DFT results

compound; symmetry; system; experiment; functional; remark; result
MgPd3Ag2; P-3m1; -; -; PET-OMat-S (machine-learned potential); -; "C44 29.03 GPa; Poisson's ratio ν_H in the Hill approximation 0.379; longitudinal acoustic velocity (polycrystalline average) 4.063 km/s; v_t (polycrystal) 1.794 km/s; Debye temperature from elastic wave velocities 237.5 K"
Ta₂Se; P4/nmm, #129; (001) plane strained biaxially by +2%; unstrained Ta2Se (P4/nmm): volume = 18.67 Å³/atom (diffraction); r2SCAN+D3(BJ); -; volume per atom 19 Å³ per atom
MnFe₂Co₃; P4/mmm, #123; (110) plane strained biaxially by -2.4%; -; PBEsol+SOC; -; net spin moment 2.3 μB per atom
CsCu₂BiCl₆; R3̄, #148; -; -; LDA; -; volume per atom 31 Å³ per atom
CaZn3O4; P-4m2; -; -; PBEsol; doubtful; "mean clamped-ion dielectric constant 4.562; long-wavelength index of refraction (isotropic average) 2.136"
Ir₃Ga; I4/mcm, #140; -; -; PBEsol; -; ΔE_f -0.1 eV per atom
Sc₂ZnAl₃; R3̄m, #166; -; -; HISS; -; volume per atom 18 Å³ per atom
Ti₂Pt₂GeSn; R3m, #160; -; -; LDA; -; incompressibility 168 GPa
RbLiGa₂S₄; I4̄, #82; (100) plane strained biaxially by +2%; -; r2SCAN; -; lowest zone-center optical phonon frequency (negative if imaginary) 20.58 1/cm
Ti₂Te; P6₃/mmc, #194; -; -; LDA; -; volume per atom 19 Å³ per atom
Y2ScInN4; I4/mmm; -; -; LDA; -; m_e* 0.14 m_e
tetragonal PtO; -; -; volume = 12.34 Å³/atom (diffraction); LDA; -; volume per atom 12 Å³ per atom
LiVF6; C2/m; +2.4% uniaxial strain along [001], other dimensions held; -; r2SCAN+D3(BJ); -; "E(ε) − E(0) 0.828 meV/atom; uniaxial stress (+ tensile, − compressive) 0.880 GPa"
TiAgSn; F4̄3m, #216; in the ScAgSn lattice; -; HSE06; -; net spin moment 0.4 μB per atom
wurtzite BN; -; uniaxial [11̄00] strain of +2.4%, laterally clamped; "unstrained BN (hBN, P63/mmc): exciton binding energy = 149 meV (single crystal, optical absorption and cathodoluminescence); unstrained BN (zinc blende, F-43m): refractive index = 2.1 (300 K, infrared)"; HSE06+BSE; -; "binding energy of the first direct exciton 0.404 eV; BSE refractive index at 589 nm 2.201"
ZrTiTa₄Mo₆; C2/m, #12; under an applied pressure of 7.5 GPa; -; r2SCAN; -; "longest Ta bond length in the first coordination shell 2.774 angstrom; volume change -3.300 %"
BeAl₂SiP₄; I4̄2m, #121; -; -; PBEsol; without LO-TO splitting; ω_max(Γ) 550 1/cm
Cu₂Ni₄Sn₃Sb₃; R32, #155; -; -; PBEsol; -; volume per atom 17 Å³ per atom
BaSrMgP₂; Cmc2₁, #36; -; -; PBEsol; -; ΔE_f -1.1 eV per atom
Tl₂ZrCl₄IBr; Cm, #8; (001) plane strained biaxially by +4.5%; -; r2SCAN; -; "lattice parameter a 13.76 angstrom; unit-cell edge length b 7.505 angstrom; c-axis lattice parameter 7.227 angstrom; volumetric mass density 4.648 g/cm3; average distance from each atom to its closest neighbor 2.734 angstrom; shortest Cl–neighbor distance in the first coordination shell 2.469 angstrom"
CdHg₅Te₆; P31m, #157; -; -; optB86b-vdW; doubtful: it includes the strain energy of another functional's geometry; CdTe–HgTe mixing energy (P63mc endmembers as reference) 2.012 meV/atom
CoNiAl₂; P4/mmm, #123; -; -; OFR2; -; calculated band gap E_g 0.0 eV
LaSn₂; P3̄m1, #164; -; -; PET-MAD-S 1.6 (machine-learned potential); doubtful: it relaxed to a cell whose proportions differ from the given one's by over 8%; incompressibility 60 GPa
chalcopyrite CuGaS₂; -; uniaxial [110] strain of -3%, laterally clamped; unstrained CuGaS2 (chalcopyrite, I-42d): band gap = 2.43 eV; MGGAC; -; calculated minimum vertical band gap 1.804 eV
SnPb₅C₄Ge₂; P1, #1; -; -; HSE06; -; ΔE_f 1.1 eV per atom
BaScAuTe₃; Cmcm, #63; -; -; HSE06; -; calculated band gap E_g 0.9 eV
cinnabar-type HgSe; -; (112̄0) plane strained biaxially by +1.5%; unstrained HgSe (F-43m): highest zone-centre phonon = 133 cm⁻¹ (90 K, Raman scattering); MACE-MPA-0+D3(BJ) (machine-learned potential); without LO-TO splitting; ω_max(Γ) 205 1/cm
alpha-quartz SiO2; P3221; +4.5% shear strain between [1-100] and [0001]; unstrained SiO2 (quartz, P3121): band gap = 9.0 eV (approximate); EV93; -; calculated band gap E_g 6.3 eV
CdGaAsS; R3m, #160; (0001) plane strained biaxially by +2%; -; HSE06; -; calculated band gap E_g 1.3 eV
PbGe₂Si₃N₈; R3̄m, #166; -; -; PET-OMat-S+D3(BJ) (machine-learned potential); -; "lowest zone-center optical phonon frequency (negative if imaginary) 124.3 1/cm; mean κ_lat (T = 300 K) 16.20 W/(m·K); κ_ph(300 K) perpendicular to the c axis 13.65 W/(m·K); κ_L along the c axis at 300 K 21.31 W/(m·K); Tr(κ_L)/3 at 300 K with zero isotopic mass variance 16.59 W/(m·K)"
InAu₂Sb; Pm, #6; -; -; LDA; doubtful: it includes the strain energy of another functional's geometry; ΔE_f -0.1 eV per atom
Ti₃Ru; Cmcm, #63; -; -; mBEEF; -; volume per atom 15 Å³ per atom